| Compound | Space group | System | Method | Remark | Result | observed |
|---|---|---|---|---|---|---|
| HfPd6Zn | P4/mmm | - | WC | - | average DOS within approximately ±0.2 eV of the Fermi level 0.816 states/eV per atom | - |
| ordered Rb₁.₅K₁.₅TeF | Fmmm, no. 69 | - | PET-MAD-S 1.6 (machine-learned potential) | - | bulk modulus K 22 GPa | - |
| Ca₄RuN₄ | P1̄, no. 2 | - | PET-OMat-S (machine-learned potential) | - | formation energy per atom -0.7 eV atom⁻¹ | - |
| Zn2HgGe3As6 | C2 | - | PBEsol | without LO-TO splitting | maximum zone-center phonon frequency (no LO-TO splitting) 268 cm^-1 | - |
| LuInSi₂O₇ | C2, no. 5 | - | PBEsol | - | electron effective mass m* 0.44 mₑ | - |
| Cd₆S₄SeTe | P3m1, no. 156 | - | Stillinger-Weber (force field) | - | volume 27 Å^3/atom | - |
| YZn₃Cu₂ | Cmmm, no. 65 | - | HSE06 | - | formation energy per atom -0.3 eV atom⁻¹ | - |
| Sc₃MoRu₄ | P4/mmm, no. 123 | - | SevenNet-0 (machine-learned potential) | - | volume 16 Å^3/atom | - |
| ordered Cd₀.₈Zn₀.₂Se₀.₂Te₀.₈ | I4̄m2, no. 119 | - | PET-MAD-S 1.6 (machine-learned potential) | - | VRH shear modulus G 15.22 GPa; Hill Young's modulus EH 40.64 GPa; stiffness matrix element C11 65.13 GPa; stiffness matrix element C12 22.43 GPa; stiffness matrix element C13 35.06 GPa; stiffness matrix element C33 54.94 GPa | - |
| Bi₆S₂Se₂Te₅ | C2/m, no. 12 | - | r²SCAN | - | directional harmonic mean hole mass ⟨1/mh*⟩⁻¹ 0.242 mₑ | - |
| Ge3S5Te | P31m | - | vdW-DF3-opt1 | - | calculated band-gap energy 0.0 eV | - |
| NaCuS | P6̄m2, no. 187 | - | r²SCAN | - | volume 18 Å^3/atom | - |
| BeCdO₂ | Pmc2₁, no. 26 | - | r²SCAN | - | min. optical phonon freq. at Γ (imag. as negative) 75.84 cm^-1; ⟨ε∞⟩ 4.230; mean long-wavelength refractive index 2.057 | - |
| RbK₂ScCl₆ | R3̄, no. 148 | - | HSE06+BSE | - | binding energy Eb of the lowest-energy direct exciton 2.337 eV; first bright exciton energy EX 3.903 eV; index of refraction at 589 nm (excitons included) 1.747 | - |
| Cu₂GeCl₆ | R3̄, no. 148 | lattice fixed to that of Cu₂SnCl₆ | revPBE0 | - | calculated direct band gap 2.805 eV | - |
| HfRuNiAl | F4̄3m, no. 216 | - | r²SCAN | - | average DOS within approximately ±0.2 eV of the Fermi level 0.630 states/eV per atom; Fermi-surface average of vF 4.113 10⁵ m/s | - |
| CsPbSbBr6 | P312 | - | MACE-MPA-0 (machine-learned potential) | - | volume 47 Å^3/atom | - |
| Cs₃BS₃ | P6₃/m, no. 176 | - | MACE-MPA-0 (machine-learned potential) | - | volume 53 Å^3/atom | Cs3BS3 (P21/c): volume = 33.02 Å³/atom (diffraction) |
| YIrGa₅ | P4/mmm, no. 123 | - | MACE-MPA-0 (machine-learned potential) | - | min. optical phonon freq. at Γ (imag. as negative) 71.37 cm^-1 | - |
| AlGe2Sb | I-42d | -0.8% biaxial strain in the (001) plane | CHGNet 0.3.0 (machine-learned potential) | doubtful: it relaxed to a cell whose proportions differ from the given one's by over 8% | volume 26 Å^3/atom | - |
| Be₂HF₃ | C2, no. 5 | - | SevenNet-l3i5 (machine-learned potential) | - | VRH shear modulus G 17.29 GPa; Hill Young's modulus EH 42.92 GPa; highest zone-center phonon frequency of the computed cell 2316 cm^-1; energy relative to the composition-weighted average of BeH₂ and BeF₂ in their I4̄2d forms 4.285 meV per atom; Poisson's ratio (Hill) 0.241; longitudinal acoustic velocity (polycrystalline average) 5.514 km/s | - |
| CaIn₂TiO₆ | R3, no. 146 | - | r²SCAN | without LO-TO splitting | maximum zone-center phonon frequency (no LO-TO splitting) 644 cm^-1 | - |
| KAs₄O₆Br | P6/mmm, no. 191 | lattice fixed to that of KAs₄O₆Cl | r2SCAN0 | - | calculated direct band gap 5.626 eV | - |
| K₂TiF₄Cl₂ | C2/m, no. 12 | - | PBE0 | - | VRH shear modulus G 8.86 GPa; Hill Young's modulus EH 22.57 GPa; highest zone-center phonon frequency of the computed cell 602.2 cm^-1; Poisson's ratio (Hill) 0.274; longitudinal acoustic velocity (polycrystalline average) 3.380 km/s; speed of sound (shear waves, polycrystal) 1.887 km/s | - |